First-principles data

formula; symmetry; case; experiment; theory; remark; result
KZnP; No. 187; -; KZnP (P63/mmc): volume 24.48 Å³/atom (diffraction); optB88-vdW; -; V/N 24.4 A^3/atom
Ti5Mo4; No. 164; +2.4% biaxial strain in the (10-10) plane, other dimensions held; -; HSE03; -; "near-Fermi-level density of states (DOS, window half-width ≈ 0.2 eV) 0.911 states/eV per atom; elastic strain energy 21.00 meV atom⁻¹; average in-plane stress (tensile positive) 8.158 GPa"
Y2Ni8SiGe; No. 71; -; -; DFT (r2SCAN); -; "lattice constant a 5.019 angstrom; lattice constant b 7.889 angstrom; unit-cell parameter c 8.200 angstrom; ρ_calc 7.652 g cm⁻³; average nearest-neighbor distance 2.435 angstrom; minimum first-shell distance around Ni 2.363 angstrom"
MgCoC4N4Se4; No. 82; -; -; DFT (PBEsol); -; heat of formation 0.22 eV atom⁻¹
Ga5AlP4As2; No. 8; -; -; TPSS; -; hole conductivity effective mass (directional harmonic mean) 0.213 mₑ
Cd2SbCl; No. 160; -; -; DFT (PBEsol); -; V/N 32.3 A^3/atom
TiTa5Ge3; No. 146; -; -; DFT (r2SCAN); -; near-Fermi-level density of states (DOS, window half-width ≈ 0.2 eV) 0.418 states/eV per atom
MgNa2SnS4; No. 111; -; -; rSCAN; doubtful; hole conductivity effective mass (directional harmonic mean) 1.900 mₑ
Hf5MoCo4; No. 123; +4.5% shear strain between [100] and [001]; -; PBEsol+DMFT; -; "maximum long-time d-shell magnetic moment in the paramagnetic phase 0.524 μB; largest instantaneous d-shell magnetic moment 1.744 μB; effective mass enhancement 1.639"
magnesium metagermanate; No. 11; at 2 GPa; MgGeO3 (Pbca) at ambient pressure: optical gap 5.68 eV (polycrystal, 295 K, diffuse reflectance); rev-vdW-DF2; -; calculated minimum direct band gap 3.143 eV
Sb8S9; No. 166; -1.6% uniaxial strain along [1-100]; -; r2SCAN+D3(BJ); -; "elastic strain energy 1.263 meV atom⁻¹; uniaxial stress (+ tensile, − compressive) -1.082 GPa"
AlB6As7; No. 146; -; -; PET-OMat-S (machine-learned potential); -; V/N 15.2 A^3/atom
CsKBi3; Fmmm; -; -; PET-MAD-S 1.6 (machine-learned potential); doubtful: it relaxed to a cell whose proportions differ from the given one's by over 8%; B0 10 GPa
Ru5InAl4; No. 123; -; -; MACE-MPA-0 (machine-learned potential); -; "stiffness matrix element C44 109.8 GPa; Hill-averaged Poisson ratio 0.258; aggregate compressional wave velocity VP 6.152 km s⁻¹; speed of sound (shear waves, polycrystal) 3.514 km s⁻¹; Debye temperature derived from elastic moduli 479.4 K"
Fe9Al2Pt; No. 164; on the lattice of Fe9Al2In; -; PET-OMat-S (machine-learned potential); -; B0 130 GPa
ZrScC4; No. 191; -; -; DFT (r2SCAN); -; heat of formation 0.56 eV atom⁻¹